Simulation summary

At the SevenNet-l3i5 (machine-learned potential) level, tetragonal Bi2NiAlO6 (P4/mmm, #123) (remark: without LO-TO splitting) shows an ω_max(Γ) of 657 cm^-1.
According to rVV10, Ge2Sc2Te5 (P-3m1) (-2.4% biaxial strain in the (0001) plane) (remark: without LO-TO splitting) has an ω_max(Γ) of 241 cm^-1.
At the MACE-MPA-0+D3(BJ) (machine-learned potential) level, WMoSe2Te2 (P3m1) (-1.6% uniaxial strain along [1-100]) (remark: without LO-TO splitting) shows an ω_max(Γ) of 311 cm^-1.
At the rVV10 level, hexagonal PbZnSe2 (P6_3mc, #186) (remark: without LO-TO splitting) shows an ω_max(Γ) of 218 cm^-1.
According to DFT-PBEsol, trigonal In2BSb3 (P-3m1, #164) (remark: without LO-TO splitting) has an ω_max(Γ) of 338 cm^-1.
At the EAM (force field) level, orthorhombic Fe2Pt3Ni3 (Pmm2, #25) (remark: without LO-TO splitting) shows an ω_max(Γ) of 266 cm^-1.
Experimentally, TiO2 (C2/m) has a highest zone-centre phonon of 857 cm⁻¹ (nanostructure, Raman spectroscopy). According to DFT-PBE, TiO2(B) (remark: without LO-TO splitting) has an ω_max(Γ) of 815 cm^-1.
At the DFT-r2SCAN level, TaNbC2 (P-3m1) (remark: without LO-TO splitting) shows an ω_max(Γ) of 620 cm^-1.
Experimentally, HgTe (zinc blende, F-43m) has a highest zone-centre phonon of 116 cm⁻¹ (film, 1.5 K, resonant Raman scattering). At the DFT-PBEsol level, cubic HgTe (F-43m, #216) (remark: without LO-TO splitting) shows an ω_max(Γ) of 110 cm^-1.
At the GFN1-xTB (tight binding) level, rhombohedral In5P3As2 (R3m, #160) (remark: without LO-TO splitting) shows an ω_max(Γ) of 348 cm^-1.
According to DFT-r2SCAN, Cd2HgS3 (Imm2) (remark: without LO-TO splitting) has an ω_max(Γ) of 288 cm^-1.
According to BLYP, tetragonal Mg2TeS (P-4m2, #115) (remark: without LO-TO splitting) has an ω_max(Γ) of 289 cm^-1.
At the optB88-vdW level, rock-salt TaC (Fm-3m, #225) (remark: without LO-TO splitting) shows an ω_max(Γ) of 540 cm^-1.
At the PET-MAD-S 1.6 (machine-learned potential) level, monoclinic OsRuAl4 (C2/m, #12) (+2.4% shear strain between [010] and [100]) (remark: without LO-TO splitting) shows an ω_max(Γ) of 459 cm^-1.
According to DFT-PBEsol, famatinite-type Ga3AlAs4 (+0.5% biaxial strain in the (100) plane) (remark: without LO-TO splitting) has an ω_max(Γ) of 353 cm^-1.
According to GFN1-xTB (tight binding), orthorhombic GeSi5 (Imm2, #44) (remark: without LO-TO splitting) has an ω_max(Γ) of 441 cm^-1.
According to DFT-r2SCAN, rhombohedral Zn3InAlO6 (R3m, #160) (-1% uniaxial strain along [0001]) (remark: without LO-TO splitting) has an ω_max(Γ) of 712 cm^-1.
At the DFT-PBE level, tetragonal SrAgNiAs2 (I-4m2, #119) (+2% biaxial strain in the (001) plane) (remark: without LO-TO splitting) shows an ω_max(Γ) of 204 cm^-1.
At the DFT-PBEsol level, tetragonal NaCuSe (P4/nmm, #129) (+2.4% uniaxial strain along [110]) (remark: without LO-TO splitting) shows an ω_max(Γ) of 202 cm^-1.
According to PET-MAD-S 1.6 (machine-learned potential), tetragonal TiWRu2 (P4/mmm, #123) (remark: without LO-TO splitting) has an ω_max(Γ) of 281 cm^-1.
According to DFT-PBEsol, Th2Cu (I4/mcm) (on the lattice of Th2Au) (remark: without LO-TO splitting) has an ω_max(Γ) of 118 cm^-1.
At the PET-MAD-S 1.6 (machine-learned potential) level, a sheet of GaSbSe2Te (+4.5% biaxial strain in its plane) (remark: without LO-TO splitting) shows an ω_max(Γ) of 195 cm^-1.
According to DFT-PBEsol, trigonal CdZn3S3Se (P3m1, #156) (+3% biaxial strain in the (0001) plane) (remark: without LO-TO splitting) has an ω_max(Γ) of 326 cm^-1.
At the PET-OMAD-S (machine-learned potential) level, a sheet of SnO (+4% biaxial strain in its plane) (remark: without LO-TO splitting) shows an ω_max(Γ) of 432 cm^-1.
According to DFT-PBE, CdZrCSe (P3m1) (+2% uniaxial strain along [0001]) (remark: without LO-TO splitting) has an ω_max(Γ) of 728 cm^-1.
In experiments on unstrained ZnF2 (rutile, P42/mnm), the highest zone-centre phonon is 522 cm⁻¹ (single crystal, B2g, Raman). According to DFT-PBE, tetragonal ZnF2 (+2.4% biaxial strain in the (001) plane) (remark: without LO-TO splitting) has an ω_max(Γ) of 461 cm^-1.
According to DFT-r2SCAN, Sn2CGe (P-4m2) (at 3 GPa) (remark: without LO-TO splitting) has an ω_max(Γ) of 499 cm^-1.
According to PET-OMat-S+D3(BJ) (machine-learned potential), trigonal Bi2S2Se (P-3m1, #164) (remark: without LO-TO splitting) has an ω_max(Γ) of 221 cm^-1.
At the rigid-ion Morse (force field) level, monoclinic SnGe2SiO8 (C2/m, #12) (remark: without LO-TO splitting) shows an ω_max(Γ) of 961 cm^-1.
At the DFT-PBEsol level, GaAlAs2 (R3m) (remark: without LO-TO splitting) shows an ω_max(Γ) of 370 cm^-1.
At the MACE-MPA-0 (machine-learned potential) level, trigonal TiZrMo4N6 (P3m1, #156) (remark: without LO-TO splitting) shows an ω_max(Γ) of 574 cm^-1.
According to PET-OMat-S (machine-learned potential), orthorhombic Cu5NiSn2 (Pmm2, #25) (remark: without LO-TO splitting) has an ω_max(Γ) of 222 cm^-1.